formula, symmetry, system, functional, remark, result, observed
rhombohedral manganese(III) oxide, R-3, "-3% equibiaxial strain in (0001), other strain components zero", LDA, -, net magnetic moment μ 1.57 μB per atom, -
Hf2Au2Al3Ga, Fmmm, -, PBEsol, -, calculated band gap E_g 0.00 eV, -
BaGaBO4, Pnma, on the lattice of PbGaBO4, GW (G0W0@r²SCAN), -, calculated E_g^dir 5.449 eV, -
monoclinic ordered SiS0.5Se1.5, C2/m, C2/m atomic arrangement with 0% mixed pairs, rVV10, -, ΔH_f -0.43 eV per atom, -
CdBeZn2S4, I-42m, -, PET-OMat-S (machine-learned potential), -, bulk modulus B 70 GPa, -
tetragonal Mn3Fe7Ni2Pd2, P4mm, -, r2SCAN, -, DOS within ~0.4 eV of E_F 0.525 states/eV per atom; spin polarisation near the Fermi level -10.71 %, -
tetragonal PtNi2Si, I-4m2, -, MS-PBEl, -, V/N 11.8 A^3/atom, -
tetragonal Cd2Sn2STe3, P4/mmm, -, PBEsol, -, optical reflectance for 589 nm light 55.01 %; n(589 nm) 3.818; optical extinction coefficient at a wavelength of 589 nm 3.276; n(193 nm) 1.401; optical extinction coefficient at a wavelength of 193 nm 1.943, -
Ru2NiAl3, P4/mmm, +1.6% uniaxial strain along [001], r2SCAN, -, V/N 12.9 A^3/atom, -
PdTeO3, P21/m, -, N12, -, directionally averaged hole effective mass (harmonic mean) 1.616 m₀; median energy of optical transitions 4.475 eV, -
hexagonal SrGa2P2, P6_3/mmc, in the unit cell of SrAl2P2, HSE06, -, calculated band gap E_g 0.77 eV, -
AuPd3, Cmmm, -, r2SCAN, -, V/N 15.6 A^3/atom, -
Ga2O2ClBr, Pmm2, -, vdW-DF-C09, -, directionally averaged hole effective mass (harmonic mean) 1.284 m₀, -
cubic Hf2Co6B, Fm-3m, -0.75% isotropic strain within the (001) plane, PBEsol, -, ρ_calc 11.79 g/cm3; average nearest-neighbor distance 2.084 angstrom; min. B–1NN distance 1.931 angstrom; longest B–X distance (X = first-shell neighbor) 1.945 angstrom; out-of-plane strain ε_⊥ for the (001) orientation 0.701 %, -
hexagonal iron diboride, P6/mmm, in the unit cell of TaB2, PBEsol, -, net magnetic moment μ 0.98 μB per atom, -
C6H6AlIO2, P-1, at 0.5 GPa, r²SCAN+D3(BJ), doubtful, directionally averaged hole effective mass (harmonic mean) 2.373 m₀, -
tetragonal Mn3Si4, I4/mmm, magnetic moments reversed on every other (110) plane, MS-B86bl, doubtful: it includes the strain energy of another functional's geometry, ΔE vs. FM start 15.65 meV per Mn atom, -
Nb2MnSe4, C2/m, spins alternating (001) planes, r2SCAN, -, calculated band gap E_g 0.00 eV, -
orthorhombic HgCd2SSe2, Imm2, -, PET-OMat-S (machine-learned potential), -, minimum optical phonon frequency ω_min at the Γ point (imaginary modes negative) 27.76 cm⁻¹, -
monoclinic PdCr2Te4, C2/m, in the unit cell of PdTi2Te4, rMS-RPBEl, -, net magnetic moment μ 0.81 μB per atom, -
hexagonal Ba2AuCuP2, P-6m2, at 6 GPa, PBEsol, -, DOS within ~0.2 eV of E_F 0.168 states/eV per atom, -
TaO, I-4m2, on the lattice of VO, HSE06, -, DOS within ~0.4 eV of E_F 0.603 states/eV per atom, -
CrPt2Cu, P4/mmm, -, SevenNet-l3i5 (machine-learned potential), -, bulk modulus B 180 GPa, -
trigonal Ti2W7, P-3m1, -, r2SCAN, -, V/N 15.9 A^3/atom, -
orthorhombic La3Pd4Ga4, Immm, -, optB88-vdW, -, DOS within ~0.4 eV of E_F 0.764 states/eV per atom, -
tetragonal MnPt3Ni12, P4/mmm, -, PET-OMat-S (machine-learned potential), -, V/N 11.9 A^3/atom, -
trigonal Cs3BiAs6Se12, P-3, -, r²SCANh, -, calculated band gap E_g 2.33 eV, -
hexagonal NbCo2, P6_3/mmc, -1.5% isotropic strain within the (10-10) plane, r2SCAN, doubtful, V/N 13.0 A^3/atom, unstrained NbCo2 (Fd-3m): volume 12.95 Å³/atom (diffraction)
V3RhPt4, Amm2, at 8 GPa, OFR2, -, DOS within ~0.2 eV of E_F 0.990 states/eV per atom, -
Zn4TeSSe2, Pm, Pm order with 62% unlike pairs, PBEsol, -, V/N 22.8 A^3/atom, -
trigonal Cd3Zn3SeTe5, P3m1, -, LDA, -, directionally averaged hole effective mass (harmonic mean) 0.167 m₀, -
Sr2ZrIrO6, C2/m, -, BEEF-vdW, -, DOS within ~0.2 eV of E_F 0.416 states/eV per atom; spin polarisation near the Fermi level -63.81 %; max. atomic spin moment m_s 0.607 μB, -